DFT results

[r2SCAN+rVV10] indium gallium selenide (InGaSe3) (R3m, rhombohedral), isolated sheet, thickness 1 layer: calculated energy gap = 0.82 eV
[DFT-PBEsol] rutile GeO2 (P42/mnm), (100) surface, 8.9 Å film: calculated energy gap = 2.20 eV [expt.: bulk GeO2 (rutile, P42/mnm): band gap 4.68 eV (10 K, optical absorption)]
[DFT-PBEsol] AgGaSeTe (C2, monoclinic): calculated energy gap = 0.23 eV
[DFT-PBEsol] In2GaAl2Sb5 (Imm2), (100) surface, 9.1 Å film: calculated energy gap = 0.91 eV
[vdW-DF-cx] MoSeTe (P-3m1, trigonal), isolated sheet, 2 monolayers: calculated energy gap = 0.67 eV
[PBE+D3(BJ)] Sb2SSeTe (R3m), sheet, 2 layers: calculated energy gap = 0.30 eV
[DFT (r2SCAN)] barium manganese phosphide (BaMn2P2), (101)-oriented film, ≈11 Å thick, P → Sb substitution at the outermost P sites: calculated energy gap = 0.00 eV
[DFT-PBE] B1 BaSe(001) slab, 13.3 Å slab: calculated energy gap = 1.94 eV [expt.: bulk BaSe (Fm-3m): band gap 3.6 eV]
[DFT-PBE] Y4Hf2TiSnO14 (C2/m, monoclinic): calculated energy gap = 2.99 eV
[PW91] NaCl-type LaP(110) slab, 12.7 Å slab: calculated energy gap = 0.00 eV
[DFT-PBEsol] rock-salt SrO (Fm-3m, cubic): calculated energy gap = 3.22 eV [expt.: band gap 5.8 eV]
[DFT (LDA)] CsCl-type FeRh(110) slab, 6.3 Å slab: calculated energy gap = 0.00 eV
[DFT (r2SCAN)] Cs2SnBr3I3 (Fmm2): calculated energy gap = 0.83 eV [expt.: Cs2SnBr3I3 (cubic, Fm-3m): band gap 1.43 eV]
[WC] cubic perovskite BaTiO3: calculated energy gap = 1.79 eV [expt.: band gap 3.41 eV (thermal gap from high-temperature equilibrium conductivity (above 600 C), conductivity minimum vs PO2)]
[DFT (r2SCAN)] Ti2CS(11-20) slab (P6_3/mmc, hexagonal), 4.7 Å slab: calculated energy gap = 0.00 eV [expt.: bulk Ti2CS (MAX phase, P63/mmc): band gap 0 eV (a metal, no gap)]
[PBE0] ScGe2NbO8 (I-4m2): calculated energy gap = 5.59 eV
[DFT-PBE] NiCu, (101) film, about 8 Å thick ({111} on the underlying cubic axes), with Al for the outermost Cu: calculated energy gap = 0.00 eV
[hybrid DFT (HSE06)] hydrophilite (CaCl2), (001) slab, 8.2 Å slab: calculated energy gap = 6.38 eV [expt.: bulk CaCl2 (Pnnm): band gap 10.5 eV (single crystal, XPS and quantum yield)]
[rSCAN] pyrochlore La2Hf2O7 (Fd-3m): calculated energy gap = 4.78 eV [expt.: La2Hf2O7 (Fd-3m): band gap 5.6 eV (film, photoconductivity)]
[optB88-vdW] hcp Ru (P63/mmc), (10-10) surface, 9.3 Å film: calculated energy gap = 0.00 eV [expt.: bulk Ru (P63/mmc): band gap 0 eV (a metal, no gap)]
[DFT-PBE] intermetallic CrFe2, (10-10)-oriented film, approximately 10 Å thick, {211} in cubic notation, with manganese replacing the outermost iron (remark: doubtful): calculated energy gap = 0.00 eV
[DFT (LDA)] anti-CdCl2-type Cs2O(11-20) slab, 10.3 Å slab: calculated energy gap = 0.73 eV [expt.: Cs2O (R-3m): band gap 2.0 eV (n-type)]
[DFT-PBEsol] TiO2(B) (C2/m), (110) surface, 3.6 Å film: calculated energy gap = 3.19 eV [expt.: TiO2 (TiO2 (B), C2/m): band gap 3.0 eV (n-type)]
[DFT-PBE] WMo2Si6 (C222), (001) surface, 13.1 Å film: calculated energy gap = 0.00 eV
[PBEsol+D3(BJ)] ordered Na0.75Li1.25O (P-43m, cubic): calculated energy gap = 3.56 eV
[vdW-DF-cx] barium tin oxide (Ba3SnO5) (I4/mcm, tetragonal): calculated energy gap = 1.39 eV
[DFT-PBE] Mg2Zn2Cd2SSe5 (P3m1, trigonal): calculated energy gap = 1.03 eV
[revPBE+D3(BJ)] intermetallic MgAg3(100) slab (I4/mmm, tetragonal), 6.1 Å slab: calculated energy gap = 0.00 eV
[DFT-PBE] ordered Hg0.5Zn0.5Te(11-20) slab (R3m, rhombohedral), 6.7 Å slab: calculated energy gap = 1.19 eV
[DFT-PBEsol] stishovite (SiO2) (P42/mnm), (110) surface, 8.9 Å film: calculated energy gap = 3.45 eV [expt.: bulk SiO2 (P42/mnm): optical gap 8.75 eV (single crystal, 290 K, optical absorption threshold)]
[HSE06@PBE] CsCl-type CsI (Pm-3m), (110) surface, 6.6 Å film: calculated energy gap = 4.29 eV [expt.: bulk CsI (CsCl type, Pm-3m): band gap 6.1 eV (mostly low-temperature values)]
[DFT (LDA)] intermetallic Ti2AgCu(110) slab (P4mm, tetragonal), 4.5 Å slab: calculated energy gap = 0.00 eV